Calculated properties

| Crystal | Space group | Case | Method | Remark | Result | measured |
|---|---|---|---|---|---|---|
| NaMg2AlSeS3 | Cm | -1% biaxial strain in the (010) plane | CAM-B3LYP | - | calculated E_g 6.99 eV | - |
| GaTaO4 | Imm2 | - | r²SCAN | - | atomic volume 10.9 A^3/atom | - |
| trigonal In₄NAsBi₂ | P3m1 | - | SCAN | - | N(E) within ~0.2 eV of E_F 0.296 states/eV per atom | - |
| triclinic WCrO₄ | P1̄ | - | MACE-MPA-0 (machine-learned potential) | - | atomic volume 11.2 A^3/atom | - |
| tetragonal ZnIr₃Mn₂ | P4/mmm | - | vdW-DF-cx | not the ground state; doubtful: it includes the strain energy of another functional's geometry | formation energy per atom -0.19 eV per atom | - |
| Ga₃Hg₃Se₄Te₂ | - | isolated sheet | r²SCAN | - | mean nearest-neighbour (NN) spacing 2.525 Å; thickness between the outermost atoms 6.299 Å; a 3.854 Å; b-axis length 21.58 Å; average Hg-site bond length (4 nearest neighbors) 2.904 Å | - |
| monoclinic RuLuCa₂O₆ | C2/m | - | r²SCAN | - | atomic volume 12.7 A^3/atom | - |
| monoclinic Hf₂TeSeH₂Br₂ | Pm | - | rev-vdW-DF2 | - | harmonic mean of the directional hole effective masses 0.685 mₑ; median optical transition energy E_med 4.686 eV | - |
| Mg2CdGeS4 | Cm | +3% biaxial strain in the (001) plane | rev-vdW-DF2 | - | atomic volume 19.9 A^3/atom | - |
| tetragonal FeCs₃O₄ | I4/mmm | - | HSE | - | atomic volume 23.4 A^3/atom | - |
| trigonal BiRhBaO₆ | P3̄1m | - | r²SCAN | - | density 6.277 g/cm³; mean nearest-neighbour (NN) spacing 2.104 Å; a 5.414 Å; lattice constant c 11.37 Å | - |
| monoclinic Co₆PdFe₂ | C2/m | - | GGA-PBEsol | - | total magnetic moment per atom 1.71 μ_B/atom | - |
| monoclinic Cr₂VTiN₄ | P2/m | - | GGA-PBEsol | doubtful: it relaxed to a cell whose proportions differ from the given one's by over 8% | formation energy per atom -1.08 eV per atom | - |
| tetragonal Pt₂CaAs | I4̄2d | - | r²SCAN | - | N(E) within ~0.2 eV of E_F 0.361 states/eV per atom | - |
| hexagonal BiLiO₂ | P6₃/mmc | - | GGA-PBEsol | - | lowest optical-branch frequency at the BZ center (negative for an imaginary mode) -36.55 1/cm; one-third of the trace of the high-frequency dielectric tensor 5.134; onset of the high-absorption region (α ≥ 10/μm) 2.512 eV; reflectance at 589 nm 22.36 %; optical constant n at 589 nm 2.794; 589 nm extinction coefficient 0.011 | - |
| hexagonal PdCo₇ | P6̄m2 | +1% (101̄0) biaxial strain | MEAM (force field) | - | atomic volume 12.0 A^3/atom | - |
| Ge2H12B2N2 | P21/c | - | optB88-vdW | - | calculated min. direct gap 3.971 eV | - |
| triclinic C₁₄H₁₀Br₄FeS₉ | P1̄ | under 4 GPa pressure | BEEF-vdW | doubtful: the cell isn't fully relaxed | calculated E_g 0.00 eV | - |
| orthorhombic HgZnCdMgTe₄ | Pmm2 | - | r²SCAN | - | atomic volume 33.2 A^3/atom | - |
| tetragonal Ca₂SrBaP₂O | I4mm | - | MACE-MPA-0+D3(BJ) (machine-learned potential) | - | lowest optical-branch frequency at the BZ center (negative for an imaginary mode) 78.35 1/cm | - |
| tetragonal MnLi₂SiSe₄ | I4̄2m | +2.25% (001) biaxial strain, out-of-plane dimension fixed | r²SCAN | - | highest spin moment of any atom 4.436 μ_B; strain energy 6.805 meV atom⁻¹; avg. in-plane stress (+ = tension) 2.048 GPa | - |
| HfSiO4 | Cmmm | -2.4% biaxial strain in the (010) plane | GGA-PBEsol | - | m_e* 0.58 mₑ | - |
| triclinic C₅H₃ClN₂O₂ | P1 | under 8 GPa pressure | MACE-MPA-0+D3(BJ) (machine-learned potential) | - | atomic volume 9.3 A^3/atom | C5H3ClN2O2 (P1) at ambient pressure: volume 11.50 Å³/atom (100 K, diffraction) |
| trigonal SnZn₄SiO₈ | P3m1 | - | r²SCAN | doubtful | harmonic mean of the directional hole effective masses 1.486 mₑ | - |